{"formula": "AgInTe2", "sg": "I-42d", "xc": "HSE06+D3", "lattice constant a [Å]": 6.411, "lattice constant c [Å]": 12.586, "lab value": "a = 6.42, c = 12.59 Å (chalcopyrite, 298 K)"}
{"formula": "K2EuGeSe5", "sg": "P21/c", "xc": "vdW-DF-cx", "lattice constant a [Å]": 11.784, "lattice constant b [Å]": 9.850, "lattice constant c [Å]": 8.735, "cell angle β [degrees]": 90.00}
{"formula": "La2O2(SO4)", "sg": "C2/c", "xc": "rev-vdW-DF2", "lattice constant a [Å]": 14.377, "lattice constant b [Å]": 4.283, "lattice constant c [Å]": 8.378, "cell angle β [degrees]": 107.07, "lab value": "a = 14.349, b = 4.285, c = 8.386 Å (powder, neutron and X-ray diffraction, on the paper's own axes)"}
{"formula": "Heusler Ru₂TiSn", "sg": "Fm3̄m", "xc": "HSEsol", "lattice constant a [Å]": 6.179}